Calculated properties

titanium zirconium molybdenum telluride (Ti₂ZrMoTe₈) (P2/m, monoclinic) by r²SCAN+rVV10 -> magnetization M 0.2 μ_B/atom
RbTaBr6 (R-3m), on the lattice of RbTaCl6 by r2SCAN -> mh* (harmonic average over directions) 0.999 m₀
VSn3S7Se (P3m1) by r2SCAN -> calculated band-gap energy 0.0 eV
C₃Si₂ (C2/m, monoclinic), +1% [100] uniaxial strain by Tersoff (force field) (remark: doubtful: it relaxed to a cell whose proportions differ from the given one's by over 8%) -> E_strained − E_unstrained 2.269 meV atom⁻¹, uniaxial stress (tension positive) 6.238 GPa
Ta-Cu-Al compound TaCuAl (Imma, orthorhombic) by EAM (force field) (remark: doubtful: it relaxed to a cell whose proportions differ from the given one's by over 8%) -> incompressibility 122 GPa
RbYIn2I6 (R3) by HSE06 -> crystal density 3.922 g/cm³, ⟨dNN⟩ 3.179 Å, unit-cell parameter a 8.677 Å, cell length c 22.70 Å, ⟨d⟩ from the Rb site to its 6 NNs 3.697 Å
NiAs-type TiTe (P63/mmc) by r2SCAN -> crystal density 6.826 g/cm³, ⟨dNN⟩ 2.792 Å, unit-cell parameter a 3.706 Å, cell length c 7.177 Å, ⟨d⟩ from the Te site to its 6 NNs 2.792 Å; vs expt.: a = 3.84 Å (hP4)
N₈Pb₃Si₃ (P6̄, hexagonal), biaxially strained by +1.6% in the (0001) plane by PBEsol -> atomic volume 14 Å^3/atom
Rb2KAg3Sb2 (R-3m) by PET-OMat-S (machine-learned potential) -> lowest ω_opt(Γ) (< 0 if imaginary) 34.72 cm^-1
GeO2 (C2/m) by r²SCAN+rVV10 (remark: doubtful) -> mh* (harmonic average over directions) 3.771 m₀
AgAlTe2 (I-42d), -3% biaxial strain in the (100) plane by optB86b-vdW -> calculated smallest valence-to-conduction band gap at the same k-point 1.203 eV; vs expt.: unstrained AgAlTe2 (chalcopyrite, I-42d): band gap 2.27 eV (direct)
CdSbTe2Cl (C2/m) by PBEsol (remark: without LO-TO splitting) -> top zone-centre optical mode 186 cm^-1
GaIn₇S₄Se₄ (P3m1, trigonal), -1.5% [0001] uniaxial strain by rev-vdW-DF2 -> atomic volume 27 Å^3/atom
Lu-Co compound LuCo (R3̄m, rhombohedral) by PET-OMat-S (machine-learned potential) -> energy relative to the Cmcm phase 411.6 meV atom⁻¹
AgSSeY (P2₁, monoclinic), at 8 gigapascals by mTASK -> mh* (harmonic average over directions) 0.494 m₀
As₂S₃ (P1̄, triclinic), +1.5% uniaxial deformation along [010], cell otherwise fixed by sX-LDA -> calculated band-gap energy 2.4 eV; vs expt.: unstrained As2S3 (monoclinic alpha (orpiment), P21/c): band gap 2.7 eV (optical absorption)
Sc₄Se₅Te (C2, monoclinic) by PBEsol -> atomic volume 24 Å^3/atom
strontium osmium iron oxide (SrOsFeO₆) (P3̄1m, trigonal) by HSE06 (remark: not the ground state) -> magnetization M 0.3 μ_B/atom
YGaN2 (P3m1) by LDA -> electron band mass 0.23 m₀
Cd₂Pb₂SeTe₃ (Pmm2, orthorhombic) by PET-MAD-S 1.6 (machine-learned potential) -> lowest ω_opt(Γ) (< 0 if imaginary) -32.62 cm^-1
iron titanium silicide (Fe₄Ti₃Si) (Im3̄m, cubic), at 10 gigapascals by rSCAN -> calculated band-gap energy 0.0 eV
gold silver selenide (AuAg₂Se₂) (C2/m, monoclinic) by PET-OMat-S (machine-learned potential) (remark: doubtful: it relaxed to a cell whose proportions differ from the given one's by over 8%) -> ΔHf 0.0 eV atom⁻¹
AsHfSbTi (P3m1, trigonal), P3m1 configuration, 25% heteroatomic pairs by r²SCAN+rVV10 -> near-Fermi-level density of states (DOS, window half-width ≈ 0.4 eV) 0.566 states/eV per atom
Nb-Zr-In-Al compound NbZrInAl (P4mm, tetragonal) by LDA (remark: doubtful) -> mean carrier speed at the Fermi energy 4.032 10⁵ m/s